FeB-type MnB (space group Pnma) (+2% uniaxial strain along [100]) was studied in PBE, where its lattice constant a equals 5.550 Å, its lattice constant b equals 2.964 Å, its lattice constant c equals 4.093 Å, its density equals 6.486 g/cm³, its mean distance to the nearest neighbour equals 1.984 Å and its shortest distance from Mn to its first shell of neighbours equals 2.169 Å. Measurements on MnB (Pnma) find a = 5.539, b = 2.962, c = 4.127 Å (single crystal, 295 K, single-crystal X-ray diffraction, on the paper's own axes). Measurements on unstrained MnB (Pnma) find a density of 6.12 g/cm³ (288 K).
rhombohedral Y3AlN4 (space group R-3m) (on the lattice of Y3ScN4) was studied in MACE-MPA-0 (machine-learned potential), where its lowest optical phonon at the zone centre (negative if imaginary) equals -133.2 cm⁻¹.
Zr2SeTe3 (space group P3m1) was studied in PET-MAD-S 1.6 (machine-learned potential) (remark: doubtful: it includes the strain energy of another functional's geometry), where its formation energy equals -1.06 eV/atom.
Within PBE+D3(BJ), ZnHgI4 (space group P-4m2) (-1.6% uniaxial strain along [100]) is found to have an energy relative to the unstrained cell of 0.977 meV/atom and a uniaxial stress, positive in tension of -0.523 GPa.
trigonal HfSiC2 (space group P3m1) (-1.5% biaxial strain in the (11-20) plane, other dimensions held) was studied in optB88-vdW, where its calculated smallest direct gap equals 0.973 eV.
A nanosheet of ordered InTe0.5Se0.375S0.125 (+1.5% biaxial strain in its plane) was studied in PBE0@PBE (remark: doubtful), where its electron affinity equals 3.72 eV.
Within ADP (force field), cubic nickel (space group Fm-3m) is found to have a volume of 10.9 Å³/atom. In the lab, it shows a volume of 10.94 Å³/atom (293 K, diffraction).
rhombohedral ZrSn3S8 (space group R-3m) was studied in PBEsol, where its volume equals 23.0 Å³/atom.
tetragonal Li2TiWO6 (space group P4/mmm) was studied in r²SCAN, where its calculated band gap equals 0.60 eV.
orthorhombic ordered GaP0.25As0.75 (space group Amm2) was studied in PBEsol, where its formation energy equals -0.33 eV/atom.
orthorhombic TiTaN (space group Cmmm) (+3.6% shear strain between [100] and [001]) was studied in PBEsol, where its density of states within about 0.2 eV of the Fermi level equals 0.551 states/eV per atom.
monoclinic ordered Cd0.5Zn0.5Se0.75Te0.25 (space group Pm) was studied in PET-OMAD-S (machine-learned potential), where its lowest optical phonon at the zone centre (negative if imaginary) equals 32.26 cm⁻¹.
Within PET-OMat-S (machine-learned potential), ScTaSn2 (space group Pmn21) is found to have a volume of 22.1 Å³/atom.
Within PBE+D3(BJ), trigonal TlIn2P3 (space group P3m1) (+3% uniaxial strain along [1-100]) is found to have a volume of 26.8 Å³/atom.
rhombohedral BiSbTe3 (space group R3m) was studied in HSE03, where its calculated smallest direct gap equals 0.243 eV.
Within PBE, ScGa3O6 (space group R3) is found to have a hole mass (harmonic mean over directions) of 2.027 m_e.
Within PW91, CuAlF4 (space group Cmmm) is found to have a mean electron effective mass of 0.66 m_e.
zinc-blende aluminum phosphide (space group F-43m) (+3% uniaxial strain along [001]) was studied in PBE (remark: without LO-TO splitting), where its highest zone-center phonon frequency equals 423 cm-1. In experiments on unstrained AlP (zincblende, F-43m), the zone-centre TO phonon is 54.5 meV.
Within LDA, TiZrC2 (space group P4/mmm) is found to have a density of states within about 0.2 eV of the Fermi level of 0.162 states/eV per atom and a mean Fermi velocity of 4.916 10⁵ m/s.
A sheet of ZrAsBr (+1.2% uniaxial strain in its plane, at right angles to a shortest lattice vector) was studied in PBEsol, where its energy relative to the unstrained cell equals 0.815 meV/atom and its uniaxial stress, positive in tension equals 0.618 N/m.
Within PBE0@PBE, a nanosheet of GeBiSbTe4 (remark: doubtful) is found to have an electron affinity of 3.78 eV.
trigonal SbBP2 (space group P3m1) (at 1.5 GPa) was studied in rev-vdW-DF2, where its density of states within about 0.4 eV of the Fermi level equals 0.283 states/eV per atom.
Within PBE, trigonal Al3P2As (space group P3m1) is found to have a lowest optical phonon at the zone centre (negative if imaginary) of 78.62 cm⁻¹, a mean electronic relative permittivity of 8.567, a long-wavelength refractive index (mean over directions) of 2.927 and a birefringence (extraordinary less ordinary index) of -0.002.
Within r2SCAN+rVV10, trigonal CdIn2HfO4 (space group P-3m1) (remark: doubtful) is found to have a density of states at the Fermi level of 0.142 states/eV per atom.
Within PBE+D3(BJ), rhombohedral Li2Mg2NP (space group R3m) is found to have a mean electron effective mass of 0.17 m_e.
trigonal Ge2Y2Te5 (space group P-3m1) (-1.5% uniaxial strain along [1-100]) was studied in PBE0@PBE, where its calculated band gap equals 1.85 eV.
ZnTe (space group F-43m) (+2.4% biaxial strain in the (001) plane) was studied in Stillinger-Weber (force field), where its volume equals 29.0 Å³/atom. When unstrained ZnTe (F-43m) is measured, the volume is 28.08 Å³/atom (diffraction).
Within PBE, rock-salt MgSe (space group Fm-3m) is found to have a volume of 20.8 Å³/atom.
Within LDA, hexagonal RuNi2Cu (space group P-6m2) (remark: doubtful: it includes the strain energy of another functional's geometry) is found to have a formation energy of 0.15 eV/atom.
Within PBE, a nanosheet of tungsten ditelluride (+0.5% biaxial strain in its plane) is found to have an energy relative to the unstrained cell of 0.707 meV/atom and a mean in-plane stress, positive in tension of 0.623 N/m.
Within GFN1-xTB (tight binding), α-Ti (space group P63/mmc) (-0.5% biaxial strain in the (0001) plane) (remark: without LO-TO splitting) is found to have a highest zone-center phonon frequency of 303 cm-1.
SrBiCuS3 (space group Cmcm) was studied in MACE-MPA-0 (machine-learned potential) (remark: without LO-TO splitting), where its highest zone-center phonon frequency equals 280 cm-1.